Computed values

[PET-MAD-S 1.6 (machine-learned potential)] Mg₄Rh₄PbSi₃ (space group I4mm): B0 = 94 GPa
[PBEsol] RbLiZn₃O₄ (space group Cm): shear sound speed (polycrystalline) = 2.816 km s⁻¹, Debye temperature from elastic constants = 403.2 K
[r²SCAN-L] MgTiCu₄ (space group F4̄3m) (remark: doubtful: it includes the strain energy of another functional's geometry): E_f = -0.06 eV/atom
[PBEsol] Sr₂ScAuO₆ (space group Fm3̄m): ε(0) = 32.9
[r2SCAN] Na₂BeGeSe₃S (space group P1), under biaxial strain of +0.75% in the (001) plane: theoretical lowest direct bandgap = 2.744 eV
[PBEsol] BaMgTe₂ (space group Cm): theoretical bandgap = 1.33 eV
[PET-OMat-S (machine-learned potential)] Sc₂CH₂ (space group P3̄m1), under biaxial strain of +1% in the (0001) plane: E(ε) − E(0) = 1.654 meV atom⁻¹, average in-plane stress (tensile positive) = 2.440 GPa
[PBEsol] Cd₃SnS₂Se₂ (space group Cmmm): lowest optical phonon frequency at Γ (imaginary shown as negative) = 33.78 cm-1
[PBEsol] ordered ZnSe₀.₇₅Te₀.₂₅ (space group I4̄2m): single-crystal elastic constant C33 = 83.47 GPa, single-crystal elastic constant C44 = 37.42 GPa, ν (Hill average) = 0.304, polycrystalline longitudinal sound velocity = 4.209 km s⁻¹, shear sound speed (polycrystalline) = 2.234 km s⁻¹, Debye temperature from elastic constants = 258.9 K
[TPSSh] Mg2Zn3Se4Te (space group Imm2): theoretical bandgap = 2.11 eV
[PET-MAD-S 1.6 (machine-learned potential)] Ca₂AuN (space group R3̄m): V/N = 20.1 Å³/atom [experiment: Ca2AuN (Cmcm): volume 19.89 Å³/atom (diffraction)]
[r2SCAN] Cs2Pt3Se4 (space group Fmmm): V/N = 29.9 Å³/atom
[SevenNet-0 (machine-learned potential)] MgAl₂SeS₂Te (space group P1): V/N = 25.5 Å³/atom
[HSE06] NbGeAs (space group I4mm): lowest optical phonon frequency at Γ (imaginary shown as negative) = 161.8 cm-1
[r2SCAN] NaLiH4O2BrI (space group Pm), at 8 GPa (remark: without LO-TO splitting): ω_max(Γ) = 3511 cm-1
[PET-OMAD-S+D3(BJ) (machine-learned potential)] ordered Mg₀.₅Hg₀.₅S (space group R3m), at 1 GPa: V/N = 22.8 Å³/atom